DSH run on KBO2 in I-42d, #122 finished: calculated Eg^dir = 10.41 eV
DFT-PBEsol run on Ti2Ni in I4/mmm, #139 finished: lowest zone-center optical phonon frequency (negative if imaginary) = 179.1 cm-1
HSE12s run on Ag2Zn5Al in I4/mmm, #139 finished: N(E) within ~0.2 eV of EF = 0.275 states/eV per atom
BLYP run on In2AlNAs2 in P3m1 finished: N(E) within ~0.2 eV of EF = 0.104 states/eV per atom
DFT-PBEsol run on tetragonal zircon BiVO4 finished: lowest zone-center optical phonon frequency (negative if imaginary) = 70.10 cm-1, average κL at 300 K = 2.356 W m-1 K-1, phonon thermal conductivity κph in the plane normal to c at 300 K = 2.004 W m-1 K-1, c-axis lattice thermal conductivity at 300 K = 3.058 W m-1 K-1, isotopically pure lattice thermal conductivity κ_pure at 300 K, averaged over x, y and z = 2.357 W m-1 K-1 [experiment: BiVO4 (C2/c): thermal conductivity 1.74 W/(m K) (polycrystal, 96% dense, 295 K, laser flash diffusivity with DSC heat capacity)]
DFT-HSE06 run on Al3B2As5 in Imm2, #44, on the lattice of Ga3B2As5 finished: calculated Eg^dir = 1.477 eV
PET-OMAD-S+D3(BJ) (machine-learned potential) run on Al4Se3S3 in Cm, #8, +0.5% uniaxial strain along [001] finished: lowest zone-center optical phonon frequency (negative if imaginary) = 40.06 cm-1
TPSSh run on LiAlS2 in R-3m, on the lattice of LiRhS2 finished: calculated Eg^dir = 3.844 eV
rVV10 run on ZnBiI in Cmcm, +1.6% uniaxial strain along [001], other dimensions held finished: E_strained − E_unstrained = 1.347 meV/atom, uniaxial stress (tension positive) = 0.720 GPa
DFT-r2SCAN run on YNiGe in P63/mmc, #194 (remark: doubtful: it relaxed to a cell whose proportions differ from the given one's by over 8%) finished: calculated bandgap energy = 0.00 eV
M06-HF run on BeZn2S2Te in P3m1 finished: calculated Eg^dir = 6.576 eV
DFT-r2SCAN run on W2Ge in P-3m1 finished: theoretical density = 15.24 g cm⁻³, mean nearest-neighbour distance = 2.635 Å, a-axis length = 4.489 Å, c = 2.748 Å, average distance from the Ge site to its 14 nearest neighbors = 3.000 Å
PET-OMAD-S (machine-learned potential) run on In3Al4P3As4 in R3m, #160 finished: E_f = -0.33 eV/atom
MACE-MPA-0 (machine-learned potential) run on La4YLiS8 in I-4, #82 finished: atomic volume = 22.9 Å3/atom
BEEF-vdW run on Cs2TeN2 in R-3m finished: E_f = -0.70 eV/atom
DFT-PBEsol run on CuHg2GaTeSe2S in P1, #1 finished: VRH shear modulus G = 19.84 GPa, E_Hill = 53.43 GPa, highest Γ-point phonon frequency of the simulation cell = 289.5 cm-1, excess enthalpy over a mechanical mixture of Cm CuHg2GaTe3S and Cm CuHg2GaSe3S = 8.033 meV/atom, Poisson's ratio from the Hill-averaged bulk and shear moduli = 0.347, longitudinal wave speed cL in a polycrystal = 3.480 km s⁻¹
DFT-r2SCAN run on InGa2AlSb4 in I-4, #82 finished: lowest zone-center optical phonon frequency (negative if imaginary) = 55.16 cm-1, average κL at 300 K = 18.40 W m-1 K-1, phonon thermal conductivity κph in the plane normal to c at 300 K = 18.87 W m-1 K-1, c-axis lattice thermal conductivity at 300 K = 17.47 W m-1 K-1, isotopically pure lattice thermal conductivity κ_pure at 300 K, averaged over x, y and z = 18.60 W m-1 K-1
HSEsol run on NaYSeTe in I212121, #24, +0.8% biaxial strain in the (001) plane finished: calculated bandgap energy = 2.94 eV
vdW-DF-cx run on Sn2ScSbS5 in R3m, #160 finished: calculated bandgap energy = 0.00 eV
PBEsol+SOC run on RuPt in P4/mmm, #123, +6.75% shear strain between [100] and [001] finished: N(E) within ~0.2 eV of EF = 1.381 states/eV per atom, mean Fermi speed = 4.509 10⁵ m/s, E_strained − E_unstrained = 43.65 meV/atom, shear stress τ = 14.46 GPa
DFT-r2SCAN run on In5NP3As in Imm2, #44, -2% uniaxial strain along [100] finished: lowest zone-center optical phonon frequency (negative if imaginary) = 46.05 cm-1
rVV10 run on AsSBr in P21/m finished: atomic volume = 25.9 Å3/atom
optPBE-vdW run on Be2Hg2SeS3 in Pm, #6 finished: bulk modulus = 63 GPa
revM11 run on CsKNaAu3Bi2 in R3m, #160 finished: calculated bandgap energy = 4.81 eV